Calculated properties

optB88-vdW predicts that the (1 1 0) face of CsCl-type RuSi (d_slab = 8.2 Å) (remark: doubtful) has a density of electronic states g(E) within roughly 0.2 eV on either side of the Fermi level of 0.456 states/eV per atom.
r2SCAN gives a thin film exposing the (10-10) face of Sr2MgH6 (~9 Å thick, indexed on the ordered crystal's axes, outermost H replaced by I) an EA of 2.86 eV.
PBE0@PBE predicts that MgZn2HgTe4 (I-42m) has a computed energy band gap of 2.46 eV.
PBEsol gives phosphorus on the silicon site (next to 4 Si) in ordered Ge0.25Si0.75 (P2/m) (site fraction 1/24) a lattice parameter a of 6.363 Å, a lattice parameter b of 3.881 Å, a c-axis length of 6.686 Å, an average bond length at the dopant site (4 nearest neighbors) of 2.344 Å and a per-atom volume change ΔV/V_0 of -0.468 %.
PBE predicts that the (0 1 0) face of ordered NbAs0.5P0.5 (Pc) (d_slab = 4.8 Å) (remark: doubtful: it includes the strain energy of another functional's geometry) has a surface energy σ of 1.60 J/m2.
PBEsol gives a neutral interstitial hydrogen atom in Nb2CuAl (Pmmm) (supercell of 32 atoms) a largest displacement of a host atom of 0.072 Å.
r2SCAN predicts that a neutral Sb vacancy in K2SbNbO6 (Pmm2) (40-atom cell) has a computed E_gap (HOMO-LUMO) of 0.000 eV.
PBE+D3(BJ) predicts that a 2D slab of WMoS2Se2 (Cm) (thickness 1 layer) has a computed energy band gap of 1.53 eV. Experiment gives WMoS2Se2 (alloy, P63/mmc) an optical gap of 1.74 eV (nanostructure, UV-Vis absorbance).
WC gives manganese on the chromium site in TiCrP (P-62m) (site fraction 1/9) a density of electronic states g(E) within roughly 0.4 eV on either side of the Fermi level of 0.550 states/eV per atom.
PBE predicts that neutral antisite selenium on the antimony sublattice (next to 1 Se and 5 Te) in a sheet of ordered Sb2Se0.5Te2.5 (supercell of 20 atoms) has a work function φ of 4.97 eV.
LDA predicts that HfVPt5NiSi8 (Pm) (remark: doubtful: it includes the strain energy of another functional's geometry) has a formation energy referenced to the Pm phases of Hf2Pt5NiSi8 and V2Pt5NiSi8 of -21.73 meV atom⁻¹.
rev-vdW-DF2 predicts that alpha-Cr has a density of electronic states g(E) within roughly 0.2 eV on either side of the Fermi level of 0.707 states/eV per atom and a Fermi velocity averaged over the Fermi surface of 5.313 10⁵ m/s.
r2SCAN gives a neutral interstitial carbon atom in RuCuAl4 (P4/mmm) (supercell of 24 atoms) a largest displacement of a host atom of 0.200 Å.
LDA predicts that neutral antisite titanium on the tantalum sublattice in TiTaCo3Al3 (P-4m2) (supercell of 32 atoms) has a density of electronic states g(E) within roughly 0.4 eV on either side of the Fermi level of 1.037 states/eV per atom and a largest atomic spin magnetic moment of 0.008 μB.
PBE gives strontium on the scandium site (site 1 of 2) in Sc2AlN3 (C2/m) (doped with 6.25% strontium) (remark: doubtful) a net magnetic moment of the simulation cell (spin only) of 0.042 μB and a largest atomic spin magnetic moment of 0.008 μB.
PBE+D4 predicts that a sheet of δ-GaSe (P63mc) (2 layers) has an ionization potential of 5.50 eV. Experimentally, GaSe (phase not stated) has an ionisation energy of 5.4 eV.
SCAN gives Nb2Se3SBr4 (Cm) (remark: doubtful: it includes the strain energy of another functional's geometry) a formation energy referenced to the C2/m phases of NbSe2Br2 and NbS2Br2 of 5.43 meV atom⁻¹.
PET-MAD-S 1.6 (machine-learned potential) predicts that HfZr3Au6In6 (I-42m) has a bulk modulus B of 100 GPa.
rVV10 predicts that MoPtS3Se (Pm) has a density of electronic states g(E) within roughly 0.2 eV on either side of the Fermi level of 0.287 states/eV per atom and a largest atomic spin magnetic moment of 0.102 μB.
PBEsol gives Hf2ZrCN2 (P3m1) a lattice parameter a of 3.225 Å and a c-axis length of 7.873 Å.
GFN1-xTB (tight binding) predicts that a neutral silicon-site vacancy (next to 1 C) in CSi3 (P3m1) (supercell of 36 atoms) has a density of electronic states g(E) within roughly 0.4 eV on either side of the Fermi level of 0.144 states/eV per atom.
RPBE gives the (1 0 0) face of Cu3In2AlO6 (C2/m) (d_slab = 10.1 Å) an EA of 4.30 eV.
LDA gives a 2D slab of GeSb2Te4 (R3m) (thickness 1 layer) a computed min. direct gap of 0.465 eV.
PBE gives chlorine on the sulfur site (site 3 of 5) in TaMo3S5Se3 (Pm) (doped with 10% chlorine) (remark: doubtful) a density of electronic states g(E) within roughly 0.4 eV on either side of the Fermi level of 0.148 states/eV per atom.
r2SCAN predicts that the (1 1 0) face of PbSnTe2 (P4/mmm) (d_slab = 6.4 Å) has an average nearest-neighbor distance ⟨d_NN⟩ of 2.946 Å, a geometric slab thickness excluding atomic radii of 3.330 Å and a shortest interatomic contact of 2.894 Å.
r2SCAN+D3(BJ) predicts that a 2D slab of Bi2Te3 (R-3m) (thickness 1 layer) (remark: doubtful: it includes the strain energy of another functional's geometry) has an E_form of -0.20 eV/atom.
PW91 gives ordered Ga0.5Al0.5P (P-4m2) a directionally averaged hole effective mass (harmonic mean) of 0.284 m_e.
PBEsol predicts that hafnium on the lead site (site 2 of 2) in LiBiPb2O6 (R3) (site fraction 1/6) has an energy of substitution of -7.88 eV.
PBE predicts that the (1 0 0) face of LaGeSi (I-4m2) (d_slab = 4.3 Å) has an average nearest-neighbor distance ⟨d_NN⟩ of 2.668 Å, a geometric slab thickness excluding atomic radii of 2.939 Å and a shortest interatomic contact of 2.447 Å.
PBE gives the (1 0 1) face of tetragonal Pt2Si (d_slab = 9.9 Å) an average nearest-neighbor distance ⟨d_NN⟩ of 2.419 Å, a geometric slab thickness excluding atomic radii of 7.769 Å and a shortest interatomic contact of 2.383 Å.
PBEsol gives the (1 0 0) face of FeB-type ZrGe (d_slab = 14.0 Å) a surface energy σ of 2.29 J/m2.
r2SCAN predicts that bromine on the tellurium site (site 2 of 2) in ordered MgS0.75Te0.25 (Pm) (site fraction 1/4) has an energy of substitution of 0.68 eV.